DFT results

compound, symmetry, system, functional, computed E_gap [eV], expt.
RhPdO2 delafossite, -, -, PBEsol+DMFT, 0.0, "band gap 0 eV (metallic, no gap)"
CO2, "P42/mnm, tetragonal", at 4 GPa, r2SCAN+D3(BJ), 7.4, -
Ag8In, I4/mmm, -, HSE06, 0.0, -
Sc3As2Se, P63/mmc, +1.5% uniaxial strain along [0001], PBEsol, 0.0, -
Pb4GaTaO8, "Cmmm, orthorhombic", at 4 GPa, HSE06, 2.6, -
Cs2PbTe2, "Ibam, orthorhombic", +2.4% biaxial strain in the (001) plane, HSE06, 2.1, -
Sr2Au2Bi, "Cmmm, orthorhombic", -, vdW-DF2, 0.0, -
Cu3Au-type NbIr3, -, -, PBEsol, 0.0, -